Calculated properties

Au$_3$Bi$_2$Sb in Cmcm was studied in r2SCAN+rVV10, where its states at the Fermi level per eV per atom of its element (Au 5d) equals 0.11, its states at the Fermi level per eV per atom of its element (Bi 6s) equals 0.027, its states at the Fermi level per eV per atom of its element (Bi 6p) equals 0.59, its states at the Fermi level per eV per atom of its element (Sb 5s) equals 0.048 and its states at the Fermi level per eV per atom of its element (Sb 5p) equals 0.62.
Within r2SCAN+U+rVV10 shifted to the HSE06 gap, Tl$_2$VI$_4$Br$_2$ in C2/m is found to have a refractive index at 589 nm (at 44° from c) of 1.56, a refractive index at 589 nm (at 40° from a) of 2.10 and a refractive index at 589 nm (along b) of 2.33.
Within r²SCAN, Fe$_4$Al$_3$Ge in P4/mmm is found to have a states at the Fermi level per eV per atom of its element (Fe 3d) of 1.03, a states at the Fermi level per eV per atom of its element (Al 3p) of 0.13, a states at the Fermi level per eV per atom of its element (Ge 4s) of 0.005 and a states at the Fermi level per eV per atom of its element (Ge 4p) of 0.12.
Within r2SCAN+rVV10, C$_4$H$_9$FeN$_2$O$_2$S in C2/m is found to have a mean Bader basin volume (N) of 13.1 Å³, a mean Bader basin volume (H) of 6.4 Å³, a mean Bader basin volume (Fe) of 11.3 Å³, a mean Bader basin volume (C) of 8.7 Å³, a mean Bader basin volume (O) of 16.4 Å³ and a mean Bader basin volume (S) of 25.2 Å³.
Within r²SCAN, η-carbide-type Ti$_4$Cu$_2$O is found to have a field gradient Vzz (Cu) of -0.03 ×10²¹ V/m², a field gradient Vzz (O) of 0.45 ×10²¹ V/m², a field gradient's asymmetry (O) of 0.00, a quadrupole coupling size (O) of 0.276 MHz and a highest NQR line (O) of 0.083 MHz.
RhGaAl$_4$ in I4$_1$/amd was studied in r²SCAN, where its energy of formation equals -0.45 eV per atom.
LiPuF$_6$ in R$\bar{3}$ was studied in r2SCAN+U, where its sizes of spin moments (with spin-orbit coupling, Pu) equals 2.52 μB and its net spin moment (with spin-orbit coupling) equals 2.85 μB per formula unit.
Sr$_4$Ga$_2$Si$_5$ in P2/m was studied in r²SCAN, where its resistivity times mean free path along worst axis equals 34.2 ×10⁻¹⁶ Ω m².
Within r²SCAN, Eu2PtN2 in I4/mmm is found to have a nearest neighbours (Pt–N) of 2.02 Å and a nearest neighbours (Eu–N) of 2.37 Å.
Within r2SCAN+rVV10, C$_{12}$H$_{12}$O$_4$ in C2/m is found to have a gap slope with pressure of -18.4 meV/GPa, a computed gap slope with log volume of 0.25 eV, a computed least direct gap slope with log volume of 0.29 eV and a hydrostatic bulk modulus of 13.3 GPa.
Tl$_2$InGaTe$_4$ in I$\bar{4}$2m was studied in r2SCAN+rVV10, where its mean electron mass equals 0.19 electron masses.
Within r2SCAN+rVV10, LaSnS in P4/nmm is found to have a mean Bader basin volume (La) of 21.8 Å³, a mean Bader basin volume (Sn) of 29.7 Å³ and a mean Bader basin volume (S) of 27.9 Å³.
Sc$_3$Bi$_2$Sb in Immm was studied in r2SCAN+rVV10, where its bulk modulus equals 68 GPa.
Ag$_{12}$Au$_6$Al in R$\bar{3}$ was studied in r²SCAN, where its mean Bader basin volume (Ag) equals 17.5 Å³, its mean Bader basin volume (Au) equals 20.1 Å³ and its mean Bader basin volume (Al) equals 7.5 Å³.
Within r2SCAN+rVV10, C$_{12}$H$_8$CoN$_{10}$ in C2/m is found to have a mean Bader charge (Co) of 1.33 e, a mean Bader charge (C) of 0.75 e, a mean Bader charge (N) of -1.13 e and a mean Bader charge (H) of 0.13 e.
Ca$_3$RhIn$_3$Sn$_2$ in P$\bar{6}$2m was studied in HSE, where its computed band gap equals 0.00 eV.
Within r²SCAN, TiNbMoAl in P4mm is found to have an electrons per atom (filled shells, Al 3p) of 2.4 and a band centre from the Fermi level (filled shells, Al 3p) of -2.69 eV.
Ti8O2N3 in C2/m was studied in r²SCAN, where its mean Bader charge (Ti) equals 1.11 e, its mean Bader charge (O) equals -1.51 e and its mean Bader charge (N) equals -1.95 e.
Within r2SCAN+U, MgRhPuO$_6$ in P$\bar{3}$1c is found to have a sizes of spin moments (with spin-orbit coupling, Pu) of 1.29 μB.
Within r²SCAN, Li$_2$ThSnS$_4$ in P2/m is found to have an electron mass (at 3° from [101]) of 0.63 m_e, an electron mass (along b) of 0.80 m_e and an electron mass (at 2° from [10−1]) of 4.8 m_e.
When PbZr0.6Ti0.4O3 (alloy, R3m) is measured, the refractive index is 2.45 (film, at 800 nm, ellipsometry). Within r2SCAN shifted to the HSE06 gap, PZT 60/40 in R3m is found to have a refractive index at long wavelengths of 2.35, an electronic permittivity of 5.54, a refractive index at 589 nm of 2.44, a birefringence at long wavelengths of 0.060, a birefringence at 589 nm of 0.073 and a Abbe number of 21.
C$_{12}$H$_{18}$IN in P2$_1$ was studied in r2SCAN+rVV10, where its mean Bader charge (C) equals 0.06 e, its mean Bader charge (H) equals 0.06 e, its mean Bader charge (N) equals -1.00 e and its mean Bader charge (I) equals -0.73 e.
Ti$_8$GaSi$_2$ in C2/m was studied in r²SCAN, where its mean Bader basin volume (Ti) equals 13.4 Å³, its mean Bader basin volume (Ga) equals 23.3 Å³ and its mean Bader basin volume (Si) equals 23.3 Å³.
Within r²SCAN, Sc$_4$GaN$_2$S in P$\bar{6}$m2 is found to have a colour CIELAB (L*) of 69, a colour CIELAB (a*) of -4, a colour CIELAB (b*) of 3 and a colour CIELAB (C*) of 5.